Calculated properties

Within HSE06@PBE, a 2D form of PtSn₂S₃Se₃ (Cm, monoclinic) (layer number N = 1) (remark: doubtful) is found to have an EA of 4.5 eV.
The (0001) face of quartz-type germanium dioxide (slab thickness = 7.7 Å) was studied in r²SCAN, where its EA equals 5.6 eV.
Within PBEsol, the (112̄0) face of lithium gallium selenide (LiGaSe₂) (R3m, rhombohedral) (slab thickness = 12.2 Å) is found to have an EA of 4.7 eV.
Within HSE03, the (11-20) surface of GaInAsBi (P3m1) (4.3 Å film) is found to have an EA of 3.4 eV.
A 2D form of GaInSeTe (Cm, monoclinic) (3-layer-thick film) was studied in LDA (remark: doubtful), where its EA equals 4.8 eV.
The (100) face of BiCdS₂Br (C2/m, monoclinic) (slab thickness = 13.2 Å) was studied in LDA, where its EA equals 4.6 eV.
Within PBE+D3, a 2D form of bismuth bromide (BiBr₃) is found to have an EA of 4.3 eV.
Within PBEsol, the (010) face of calcium magnesium silicide (CaMgSi) (Pnma, orthorhombic) (slab thickness = 8.8 Å) is found to have an EA of 3.0 eV.
The (010) surface of BiSeI (Pnma) (6.3 Å film) was studied in PBEsol, where its EA equals 4.1 eV. In the lab, BiSeI (Pnma) shows an electron affinity of 4.1 eV (film, UPS ionisation energy minus the measured optical gap).
The (0001) surface of alpha-quartz SiO2 (P3221) (5.5 Å film) was studied in PBEsol, where its EA equals 4.7 eV. As measured, SiO2 (amorphous) has an electron affinity of 0.9 eV (298 K).
A sheet of Sn3ZnO4 (Amm2) (2 layers) was studied in PBE+D3(BJ) (remark: doubtful), where its EA equals 3.5 eV.
The (100) face of polar orthorhombic zirconia (slab thickness = 5.3 Å) was studied in PBE, where its EA equals 3.5 eV. When ZrO2 (phase not stated) is measured, the electron affinity is 2.5 eV.
Within PW91, the (001) face of hafnium oxysulfide (HfOS) (P2₁3, cubic) (slab thickness = 5.7 Å) is found to have an EA of 3.1 eV.
Within r²SCAN, the (112̄0) face of In₃As₂Sb (P3m1, trigonal) (slab thickness = 8.8 Å) is found to have an EA of 3.9 eV.
Within HSE06@PBE, a 2D form of α-molybdenum trichloride (2-layer-thick film) is found to have an EA of 4.3 eV.
The (001) surface of LiNbO3 (C2/c) (4.9 Å film) was studied in WC, where its EA equals 3.3 eV. Experimentally, LiNbO3 (R3c) has an electron affinity of 1.5 eV.
A 2D form of InTl₅I₆ was studied in LDA (remark: doubtful), where its EA equals 2.7 eV.
Within LDA, neutral aluminum on the chlorine site in a sheet of AlCl3 (32-atom supercell) (remark: doubtful) is found to have an EA of 3.6 eV.
Within r²SCAN, the (101̄0) face of In₂AlGa₃N₆ (P31m, trigonal) (slab thickness = 14.8 Å) is found to have an EA of 4.0 eV.
The (010) face of double perovskite TiLa₂MgO₆ (slab thickness = 11.1 Å) was studied in BLYP, where its EA equals 2.7 eV.
A 2D form of antimony telluride (Sb₂Te₃) was studied in HSE06, where its EA equals 4.3 eV.
The (0001) face of β-silicon nitride (slab thickness = 7.2 Å) was studied in HSE06@PBE, where its EA equals 3.3 eV. Experiment gives Si3N4 (amorphous) an electron affinity of 2.1 eV.
The (112̄0) face of ordered Ga₀.₄In₀.₆As (R3m, rhombohedral) (slab thickness = 8.4 Å) was studied in r²SCAN+rVV10, where its EA equals 3.9 eV.
The (112̄0) face of SnGe₂ (P3m1, trigonal) (d_slab = 4.3 Å, hydrogen termination) was studied in PBE, where its EA equals 3.5 eV.
The (100) surface of HfO2 (P42/nmc) (8.9 Å film) was studied in r²SCAN, where its EA equals 1.6 eV. Measurements on HfO2 (phase not stated) find an electron affinity of 2.7 eV.
Within WC, the (100) face of ordered Hf₀.₅Ti₀.₅O₂ (C2/m, monoclinic) (slab thickness = 12.1 Å) is found to have an EA of 4.3 eV.
The (010) face of titanium dioxide (TiO₂) (Pnma, orthorhombic) (slab thickness = 3.8 Å) was studied in PBE, where its EA equals 4.2 eV. In the lab, TiO2 (phase not stated) shows an electron affinity of 3.9 eV.
The (010) face of ordered Sb₂Te₁.₅Se₁.₅ (Cm, monoclinic) (slab thickness = 4.1 Å) was studied in LDA, where its EA equals 3.8 eV.
The (101) face of ordered Ba₀.₅Sr₀.₅Cl₂ (P4/mmm, tetragonal) (slab thickness = 16.3 Å) was studied in PBEsol, where its EA equals 2.0 eV.
A neutral Se vacancy (site 1 of 3) in a sheet of As2Se3 (30-atom cell) was studied in PBE (remark: doubtful), where its EA equals 4.4 eV.
The (112̄0) face of O3-ScNaO₂ (slab thickness = 7.9 Å) was studied in RPBE, where its EA equals 0.8 eV.
The (111) face of diamond cubic silicon (Fd3̄m, cubic) (d_slab = 12.6 Å, hydrogen termination) was studied in PBE, where its EA equals 3.8 eV.